Q: What does PET-OMat-S (machine-learned potential) give for Pd3Sb in I-4?
A: The cell volume per atom is 17 Å³ per atom.

Task: estimate the PET-OMat-S (machine-learned potential) result for ordered Si0.5Sn0.5 in R3m.
Answer: cell volume per atom 28 Å³ per atom

Task: estimate the PBEsol result for GeSn3Si2N8 in C2.
Answer: cell volume per atom 12 Å³ per atom

Task: estimate the LDA result for tetragonal Nb5Ge3 (-1.5% biaxial strain in the (110) plane).
Answer: N(E) within ~0.4 eV of E_F 0.447 states/eV per atom

Q: What does HSE06@PBE give for InGa3Al2N6 in Cm (+0.75% biaxial strain in the (001) plane)?
A: The computed band-gap energy is 2.8 eV.

Task: estimate the PBEsol result for ThGe2 in I41/amd (-2.25% biaxial strain in the (001) plane, other dimensions held).
Answer: computed band-gap energy 0.0 eV

Task: estimate the revPBE result for GaAlCO in P3m1.
Answer: lowest zone-centre optic mode frequency (negative when imaginary) 147.4 1/cm

Task: estimate the PBEsol result for Pt2Al3 in P-3m1.
Answer: lattice parameter a 4.207 angstrom, c-axis length 5.178 angstrom, density 9.856 g/cc, average distance from each atom to its closest neighbor 2.512 angstrom, shortest Pt–neighbor distance in the first coordination shell 2.497 angstrom and largest Pt–ligand distance in the first coordination shell 2.965 angstrom
When it is measured, a = 4.207, c = 5.173 Å (Ni2Al3 type, powder XRD with LaB6 standard). When Pt2Al3 (phase not stated) is measured, the density is 9.862 g/cm³ (phase stable below 1794 K, X-ray).

Q: What does PBE give for Sc2FeAl3 in R-3m (on the lattice of Lu2FeAl3)?
A: The N(E) within ~0.2 eV of E_F is 0.949 states/eV per atom, the spin polarisation in the vicinity of the Fermi level is -23.03 % and the largest local spin magnetic moment μ_spin is 2.120 μ_B.

Q: What does MS2 give for cubic Mn3Ga in Fm-3m (no spin) (remark: doubtful: it includes the strain energy of another functional's geometry)?
A: The E − E_FM (FM-initialized reference) is 336.9 meV per Mn atom.

Q: What does vdW-DF-cx give for GaAlO3 in I4/mcm?
A: The cell volume per atom is 10 Å³ per atom.

Q: What does r²SCAN give for Ta4WC5 in I4/m (+4.5% uniaxial strain along [001])?
A: The computed band-gap energy is 0.0 eV.

Task: estimate the PET-OMat-S (machine-learned potential) result for Pt3Ni3GeSi2 in I-4m2.
Answer: lowest zone-centre optic mode frequency (negative when imaginary) 61.72 1/cm

Q: What does r²SCAN+rVV10 give for Ta2Nb2VMoN6 in P-6 (+1% uniaxial strain along [0001])?
A: The N(E) within ~0.4 eV of E_F is 0.339 states/eV per atom.

Task: estimate the PBEsol result for In2AlP2As in P3m1.
Answer: lowest zone-centre optic mode frequency (negative when imaginary) 42.07 1/cm

Q: What does PBEsol give for Cu3Au-type PtCu3 (at 5 GPa) (remark: doubtful)?
A: The N(E) within ~0.2 eV of E_F is 0.478 states/eV per atom and the Fermi-surface average of v_F is 5.071 10⁵ m/s.

Q: What does RPBE give for SnCrO5 in Pm (on the lattice of SnMoO5) (remark: doubtful: the gap is so narrow that the bands may be crossed or inverted)?
A: The computed minimum direct band gap is 0.680 eV.

Q: What does MACE-MPA-0+D3(BJ) (machine-learned potential) give for ordered Zr0.75Hf0.25O2 in Amm2 (+1.5% biaxial strain in the (001) plane)?
A: The elastic strain energy is 8.463 meV per atom and the mean in-plane stress σ_∥ (positive = tensile) is 7.751 GPa.

Q: What does PET-OMat-S (machine-learned potential) give for Ti2Pd2AlP in R3m?
A: The single-crystal elastic constant C44 is 43.11 GPa.

Q: What does PBEsol give for AgCuIn in P3m1 (remark: doubtful)?
A: The Fermi-surface average of v_F is 9.879 10⁵ m/s.

Q: What does TPSS give for La2FeAlO6 in P4/mmm (at 12 GPa) (remark: doubtful)?
A: The magnetic moment per atom is 0.2 Bohr magnetons per atom.

Q: What does PET-OMat-S (machine-learned potential) give for SnSi5C6 in P3m1?
A: The B_0 is 183 GPa.

Task: estimate the HSE06@PBE result for In2GaYN4 in Pm (+1% uniaxial strain along [001]).
Answer: computed band-gap energy 1.6 eV

Q: What does SevenNet-0 (machine-learned potential) give for TiFe3O6 in R3 (+2% biaxial strain in the (0001) plane, other dimensions held)?
A: The elastic strain energy is 9.233 meV per atom and the mean in-plane stress σ_∥ (positive = tensile) is 6.902 GPa.

Q: What does PBEsol give for L12 TaCo3 in Pm-3m?
A: The cell volume per atom is 12 Å³ per atom.
In the lab, it shows a volume of 12.36 Å³/atom (diffraction).

Task: estimate the PBE result for W2Ni3Si in P6_3/mmc (-0.5% uniaxial strain along [0001]).
Answer: N(E) within ~0.4 eV of E_F 0.943 states/eV per atom, elastic strain energy 0.450 meV per atom and applied uniaxial stress (σ > 0 for tension) -2.040 GPa

Task: estimate the PBE result for ordered Sc0.5In0.5N in Amm2.
Answer: lattice parameter a 4.610 angstrom, cell length b 4.611 angstrom, c-axis length 13.84 angstrom, density 6.358 g/cc and average distance from each atom to its closest neighbor 2.263 angstrom

Q: What does PBEsol give for BaSr2Hf3O9 in P-3m1 (on the lattice of BaSr2Ti3O9)?
A: The computed minimum direct band gap is 3.753 eV.

Task: estimate the PBE result for Mg2ZnO3 in I4/mmm (+1.5% biaxial strain in the (001) plane, other dimensions held).
Answer: computed minimum direct band gap 2.929 eV

Q: What does PBEsol give for In4Ga3P6As in R3m (remark: doubtful: the gap is so narrow that the bands may be inverted)?
A: The conduction-band effective mass is 0.05 m₀.

Task: estimate the PBE result for ZnGeN2 in P-6m2.
Answer: N(E) within ~0.2 eV of E_F 0.214 states/eV per atom and Fermi-surface average of v_F 3.169 10⁵ m/s

Task: estimate the PBE result for Ta4C3N in Pm-3m.
Answer: cell volume per atom 11 Å³ per atom